compound & space group & case & theory & remark & result & observed \\
\hline
Hf$_{2}$NiAg & Fm-3m & - & PET-OMat-S (machine-learned potential) & - & formation energy -0.10 eV/atom & - \\
Hg$_{5}$S$_{4}$Te & I-4m2 & - & PET-OMAD-S (machine-learned potential) & - & formation energy -0.16 eV/atom & - \\
Ba2AlTaO6 & P4/mmm & - & PET-OMAD-S (machine-learned potential) & - & shear modulus (Hill average) 110.7 GPa; Young's modulus (Hill average) 271.1 GPa; elastic constant C11 326.1 GPa; elastic constant C12 102.7 GPa; elastic constant C13 97.66 GPa; elastic constant C33 242.8 GPa & - \\
Sr$_{3}$SiCl$_{2}$ & Immm & - & DFT-r2SCAN & - & volume 31.3 Å³/atom & - \\
TiSiC$_{2}$ & R3m & - & SOGGA & without LO-TO splitting & highest zone-center phonon 758 cm-1 & - \\
YScCdAg & P4mm & - & PET-MAD-S 1.6 (machine-learned potential) & - & volume 22.9 Å³/atom & - \\
Fr$_{2}$MoOI$_{5}$ & I4mm & -3% [110] uniaxial strain & PBEsol+U & not the ground state & largest spin moment on one atom 1.047 μB & - \\
Cs2Mg2PAs & P4mm & - & DFT-PBEsol & - & formation energy -0.67 eV/atom & - \\
HgZn4S3Se2 & R3m & - & DFT-HSE06 & - & calculated smallest direct gap 1.178 eV & - \\
ZnAl$_{3}$ & Cmmm & - & SCAN+rVV10 & - & volume 15.5 Å³/atom & - \\
CdIn$_{2}$SnO$_{6}$ & R-3 & - & PET-OMAD-S (machine-learned potential) & - & volume 13.4 Å³/atom & - \\
Nb$_{5}$Ag & Cmmm & - & optPBE-vdW & - & volume 18.1 Å³/atom & - \\
ZrNbWN$_{3}$ & P-3m1 & - & MS-PBEl & - & calculated band gap 0.00 eV & - \\
Cs2PbCl6 & P-3m1 & - & mBEEF & - & volume 33.9 Å³/atom & Cs2PbCl6 (Fm-3m): volume 31.38 Å³/atom (diffraction) \\
K$_{3}$Cu$_{3}$P$_{2}$ & R-3m & 1 GPa & PET-OMat-S+D3(BJ) (machine-learned potential) & without LO-TO splitting & highest zone-center phonon 385 cm-1 & - \\
silver tetrathiotungstate & I-42m & - & DFT (LDA) & - & highest zone-centre vibration of the computed cell 450.0 cm⁻¹ & - \\
Na2LiTlI4 & Cmmm & +0.5% biaxial strain in the (010) plane & DFT-r2SCAN & - & volume 34.9 Å³/atom & - \\
CaAl2Te4 & I422 & - & DFT-HSE06 & - & calculated smallest direct gap 2.180 eV & - \\
TaPd$_{2}$ & Cmcm & +0.8% equibiaxial strain in (001) & DFT-PBEsol & - & volume 15.6 Å³/atom & unstrained TaPd2 (Immm): volume 15.36 Å³/atom (diffraction) \\
VSi & P213 & - & DFT-r2SCAN & - & volume 13.1 Å³/atom & - \\
MoTiSiGe$_{3}$ & C2 & -0.75% equibiaxial strain in (010) & DFT-HSE06 & - & volume 14.8 Å³/atom & - \\
Ir$_{4}$Pd$_{2}$In$_{5}$Ga & I4/mmm & - & DFT-PBEsol & - & density of states within about 0.4 eV of the Fermi level 0.273 states/eV per atom; shear modulus (Hill average) 60.24 GPa; Young's modulus (Hill average) 162.7 GPa; highest zone-centre vibration of the computed cell 213.8 cm⁻¹; energy of mixing from Ir2PdGa3 and Ir2PdIn3 in the P4/mmm structure 7.555 meV/atom; Poisson's ratio (Hill average) 0.350 & - \\
InScO$_{3}$ & P6$_{3}$/mmc & constrained to the InGaO$_{3}$ lattice & DFT-PBEsol & - & elastic constant C33 353.4 GPa; elastic constant C44 63.72 GPa; Poisson's ratio (Hill average) 0.384; longitudinal speed of sound in a polycrystal 7.482 km/s; transverse speed of sound in a polycrystal 3.245 km/s; elastic Debye temperature 482.4 K & - \\
orthorhombic perovskite strontium zirconium trioxide & Pnma & +2% equibiaxial strain in (001) & DFT-PBEsol & - & volume 14.0 Å³/atom & unstrained SrZrO3 (Pnma): volume 13.79 Å³/atom (diffraction) \\
HfAuAg2 & I4/mmm & - & MS-B86bl & - & volume 17.7 Å³/atom & - \\
Mg$_{4}$InGaNb$_{2}$N$_{8}$ & Pm & - & MACE-MPA-0 (machine-learned potential) & - & shear modulus (Hill average) 51.16 GPa; Young's modulus (Hill average) 134.4 GPa; Poisson's ratio (Hill average) 0.313; longitudinal speed of sound in a polycrystal 6.545 km/s; transverse speed of sound in a polycrystal 3.413 km/s; elastic Debye temperature 475.2 K & - \\
Nb$_{2}$Ni$_{3}$RhAl$_{6}$ & I4mm & 20 GPa & PET-MAD-S 1.6 (machine-learned potential) & without LO-TO splitting & highest zone-center phonon 433 cm-1 & - \\
YZrSn & P4/nmm & on the lattice of YZrBi & OFR2 & - & density of states within about 0.2 eV of the Fermi level 0.756 states/eV per atom & - \\
Hf$_{3}$S$_{4}$Se$_{2}$ & P3m1 & - & r2SCAN+D3(BJ) & - & hole mass (harmonic mean over directions) 0.334 m_e & - \\
Sr$_{2}$RuH$_{6}$ & Fm-3m & +2% equibiaxial strain in (001) & DFT-PBEsol & - & energy relative to the unstrained cell 3.437 meV/atom; mean in-plane stress, positive in tension 2.276 GPa & - \\
K$_{2}$Ca$_{2}$BiAs & P4mm & - & DFT-r2SCAN & - & volume 37.1 Å³/atom & - \\
NaAlMo2O8 & P-3m1 & - & DFT-PBEsol & - & electron effective mass 2.56 m_e & - \\